WZr$_{2}$S$_{2}$Se$_{4}$ (space group P3m1) by r2SCAN+rVV10 => E$_{form}$ -1.18 eV per atom
Cu$_{2}$Co$_{7}$Y$_{3}$ (space group R$\bar{3}$m) by MACE-MPA-0 (machine-learned potential) => second-order elastic constant C$_{44}$ 34.39 GPa, ν$_{H}$ 0.359, v$_{L}$ (polycrystal) 4.704 km/s, transverse elastic wave velocity in the polycrystal 2.207 km/s, Θ$_{D}$ (elastic) 300.8 K
FeMnSi$_{2}$ (space group P4/mmm) by PET-OMat-S (machine-learned potential) => mean atomic volume 10.7 Å³ per atom
Rb$_{6}$H$_{4}$ClF (space group C2/m), lattice fixed to that of K$_{6}$H$_{4}$ClF by optB88-vdW => theoretical bandgap energy 3.38 eV
CoRu$_{4}$Zr$_{5}$ (space group P4/mmm) by SevenNet-l3i5 (machine-learned potential) (remark: without LO-TO splitting) => highest optical phonon frequency at Γ 240 cm-1
Al$_{2}$Cu$_{3}$AgIr$_{2}$ (space group R3m), under biaxial strain of +1% in the (0001) plane by r2SCAN meta-GGA => DOS within ~0.2 eV of E$_{F}$ 0.399 states/eV per atom, strain energy per atom 2.904 meV per atom, average in-plane stress (tensile positive) 3.766 GPa
NiRu$_{2}$FeLa$_{2}$ (space group C2/m) by MACE-MPA-0 (machine-learned potential) => Voigt–Reuss–Hill shear modulus 22.85 GPa, E$_{VRH}$ 64.18 GPa, ν$_{H}$ 0.404, v$_{L}$ (polycrystal) 3.965 km/s, transverse elastic wave velocity in the polycrystal 1.591 km/s, Θ$_{D}$ (elastic) 203.9 K
Mo$_{3}$NbS$_{7}$Se (space group P3m1) by HSE06+D3(BJ) => E$_{form}$ -1.07 eV per atom
TiCdCs$_{2}$O$_{4}$ (space group I$\bar{4}$) by AM05 => mean atomic volume 20.2 Å³ per atom
C5H4O3 (space group P21/c), at 4 GPa by r2SCAN+D3(BJ) => theoretical minimum direct energy gap 3.529 eV
C$_{5}$H$_{7}$Cl$_{2}$N$_{5}$ (space group Pnma) by rVV10 => E$_{form}$ -0.29 eV per atom
C6Cl4F8N2O6 (space group P-1) by rVV10 (remark: without LO-TO splitting) => highest optical phonon frequency at Γ 1758 cm-1
Hg$_{3}$MgSe$_{4}$ (space group Pc), -1% [001] uniaxial strain by HSE06 hybrid DFT => theoretical minimum direct energy gap 0.608 eV
K$_{3}$SeO$_{4}$F (space group P$\bar{4}$3m), lattice fixed to that of K$_{3}$TeO$_{4}$F by HSE06 hybrid DFT (remark: doubtful) => hole effective mass (harmonic mean over directions) 6.161 m_e
AlInO$_{3}$ (space group R3c), under biaxial strain of -1% in the (0001) plane by r2SCAN meta-GGA => hole effective mass (harmonic mean over directions) 2.349 m_e, strain energy per atom 3.223 meV per atom, average in-plane stress (tensile positive) -5.141 GPa
Zn$_{2}$CuBa (space group R$\bar{3}$m) by vdW-DF-C09 => DOS within ~0.2 eV of E$_{F}$ 0.636 states/eV per atom, average band velocity magnitude at E$_{F}$ 5.219 10⁵ m/s, energy relative to the Cmcm phase 8.73 meV per atom
SnNb$_{2}$S$_{6}$ (space group C2/m) by r2SCAN+rVV10 => E$_{form}$ -1.00 eV per atom
Al2B6N5P3 (space group P3m1), +1% uniaxial strain along [1-100] by HSE06 hybrid DFT => absorption edge at α = 10 μm⁻¹ 4.339 eV, optical reflectivity at a wavelength of 589 nm 19.41 %, real part of the complex refractive index at 589 nm 2.575, extinction coefficient k at 589 nm 0.016, real part of the complex refractive index at 193 nm 3.264, extinction coefficient k at 193 nm 0.996
ZnFe$_{2}$Ti (space group P4/mmm) by DFT (PBEsol) (remark: doubtful) => compression modulus 152 GPa
MgHf$_{4}$N$_{2}$Se (space group P$\bar{6}$m2) by LAK => DOS within ~0.2 eV of E$_{F}$ 0.387 states/eV per atom
ScYLi$_{2}$S$_{4}$ (space group P2/m) by LMBJ => theoretical minimum direct energy gap 2.404 eV
Li4NpO5 (space group I4/m) by r2SCAN meta-GGA => second-order elastic constant C$_{44}$ 68.37 GPa, maximum site-projected spin moment 0.961 μB, ν$_{H}$ 0.232, v$_{L}$ (polycrystal) 5.382 km/s, transverse elastic wave velocity in the polycrystal 3.181 km/s, Θ$_{D}$ (elastic) 490.7 K
Tb2O3 (space group P-3m1), +2% biaxial strain in the (0001) plane by DFT (PBEsol) => lattice parameter along the a axis 3.742 angstrom, minimum first-shell coordination distance d$_{min}$ of Tb 2.237 angstrom
Mg$_{3}$P$_{2}$ (magnesium phosphide) (space group C2/m) by SevenNet-0 (machine-learned potential) => mean atomic volume 20.2 Å³ per atom [experiment: Mg3P2 (Pn-3m): volume = 20.75 Å³/atom (diffraction)]
Li$_{2}$SiSeO$_{6}$ (space group R3) by DFT (PBEsol) => compression modulus 103 GPa
Si3Mo2C2N3 (space group R3m), at 16 GPa by r2SCAN meta-GGA => DOS within ~0.2 eV of E$_{F}$ 0.193 states/eV per atom
ZnCdMg$_{2}$Te$_{4}$ (space group I$\bar{4}$2m) by HSE06 hybrid DFT => density 4.655 g/cc, average nearest-neighbor distance 2.727 angstrom, lattice parameter along the a axis 6.411 angstrom, lattice parameter c 25.58 angstrom
α-titanium(III) oxide, -1.5% [1$\bar{1}$00] uniaxial strain by PET-OMat-S (machine-learned potential) => strain energy per atom 1.317 meV per atom, stress along the uniaxial loading direction (positive for tension) -2.715 GPa
Hf$_{2}$BaSrO$_{6}$ (space group P4/mmm) by DFT (PBEsol) => electron effective mass m* 0.46 m_e
AgLiTl$_{2}$Br$_{2}$Cl$_{2}$ (space group Pmm2) by r2SCAN meta-GGA => hole effective mass (harmonic mean over directions) 0.752 m_e, median photon energy of the optical transitions 6.692 eV
Pt$_{7}$Ni$_{2}$ (space group Fmmm) by PET-OMat-S (machine-learned potential) => Voigt–Reuss–Hill shear modulus 68.80 GPa, E$_{VRH}$ 187.4 GPa, ν$_{H}$ 0.362, v$_{L}$ (polycrystal) 4.130 km/s, transverse elastic wave velocity in the polycrystal 1.919 km/s, Θ$_{D}$ (elastic) 263.0 K
CdGa$_{2}$Te$_{4}$ (cadmium gallium telluride) (space group P$\bar{4}$2m) by HSE06 hybrid DFT => absorption edge at α = 10 μm⁻¹ 2.394 eV, optical reflectivity at a wavelength of 589 nm 29.50 %, real part of the complex refractive index at 589 nm 3.346, extinction coefficient k at 589 nm 0.307, real part of the complex refractive index at 193 nm 1.779, extinction coefficient k at 193 nm 2.397 [experiment: CdGa2Te4 (I-4): refractive index = 3 (spectroscopic ellipsometry)]